First-principles data

Li₂PbMnCl₆ in No. 148 was studied in PBEsol, where its mean atomic volume equals 23 Å³ per atom.

Within LDA, SrPt2SnAs in P21/m is found to have a theoretical bandgap of 0.0 eV.

A (100)-oriented surface of AgPbSeF in No. 129 (6.1 Å film) was studied in PBEsol, where its ionization energy equals 4.3 eV.

Within SOGGA, the point defect Sb_P (next to 3 Al and 1 In) in InAl₃P₂As₂ in No. 8 (1 in 8) (remark: doubtful: it includes the strain energy of another functional's geometry) is found to have a substitutional energy of 0.9 eV.

The (10-10) surface of TaMo5 in P-3m1 (15.5 Å film) was studied in PBEsol, where its work function equals 4.1 eV.

Within PBEsol, a neutral Nb vacancy in TiNbO4 in Pmma (24-atom cell, from the pure elements) is found to have a formation enthalpy of 4.6 eV.

Within PBEsol, the (110) surface of MgLaCuZn in F-43m (12.2 Å film) is found to have a surface energy of 1.0 J m⁻².

Within PBEsol, a (111)-oriented surface of Ba₂OsH₆ in No. 225 (4.6 Å film) is found to have an electron affinity (EA) of 1.0 eV.

Within PBEsol, the point defect Li_Pd (next to 7 Mg, 6 Pd and 1 Sn) in Mg₅Pd₆Sn in No. 10 (1 in 12) is found to have a substitutional energy of 0.8 eV.

Within r2SCAN, a (101̄1)-oriented surface of RhPt₄ in No. 166 (9.5 Å film) is found to have a surface energy of 2.1 J m⁻².

Within LDA, CdHgZn₂Te₂Se₂ in No. 6 is found to have an energy relative to the composition-weighted average of CdHgZn₂Te₄ and CdHgZn₂Se₄ in their Pm forms of 11.73 meV atom⁻¹.

The point defect V_Hf⁰ in HfZrN₂ in No. 187 (48-atom cell, from the pure elements) was studied in mBEEF (remark: doubtful: it includes the strain energy of another functional's geometry), where its formation enthalpy equals 3.7 eV.

Hf₅Fe₂Au in No. 140 was studied in r2SCAN, where its a-axis lattice constant equals 7.205 angstrom and its lattice constant c equals 11.29 angstrom.

A (112̄0)-oriented surface of MnMoP₂ in No. 194 (8.0 Å film) was studied in PBEsol (remark: doubtful), where its mean nearest-neighbour distance equals 2.235 angstrom, its z_max − z_min of the slab's atomic positions equals 6.683 angstrom and its shortest interatomic distance equals 2.110 angstrom.

Within PBEsol, a (010)-oriented surface of YZr₂Ga in No. 63 (10.3 Å film) is found to have a density of states N(E) averaged over approximately E_F ± 0.2 eV of 1.108 states/eV per atom.

The (110) surface of MgSc3Zn in Cmcm (9.1 Å film) was studied in WC (remark: doubtful: it includes the strain energy of another functional's geometry), where its surface energy equals 1.3 J m⁻².

Within PBEsol, LaCo₂ in No. 191 is found to have a mean atomic volume of 18 Å³ per atom.

A (110)-oriented surface of ScZr₄N₅ in No. 87 (10.1 Å film) was studied in PET-MAD-S 1.6 (machine-learned potential), where its surface energy equals 2.4 J m⁻².

corundum-type V₂O₃ was studied in PBEsol+DMFT, where its largest paramagnetic-state d-shell local moment at long times equals 1.612 Bohr magnetons and its maximum instantaneous local moment of a d shell equals 2.057 Bohr magnetons.

Within LDA, a (001)-oriented surface of MoSn₂O₆ in No. 136 (19.4 Å film) (remark: doubtful) is found to have a work function of 4.4 eV.

Experimentally, NiAl (Pm-3m) has a volume of 11.96 Å³/atom (diffraction). Within PBEsol, NiAl in P213 is found to have a mean atomic volume of 12 Å³ per atom.

BaAlInPo₄ in No. 23 was studied in PBEsol, where its enthalpy of formation equals -0.6 eV/atom.

Within r2SCAN+D3(BJ), the point defect Mg_Ag in AgHg₂BSe₄ in No. 82 (1 in 4) (remark: doubtful: it includes the strain energy of another functional's geometry) is found to have a substitutional energy of -1.8 eV.

Within PET-OMat-S (machine-learned potential), CoPt2Pd2 in I4/mmm is found to have a C44 of 83.86 GPa, a Poisson's ratio from the Hill-averaged bulk and shear moduli of 0.328, a longitudinal acoustic velocity (polycrystalline average) of 4.291 km/s, a shear sound speed (polycrystalline) of 2.171 km/s and a θ_D from the mean sound velocity of 296.4 K.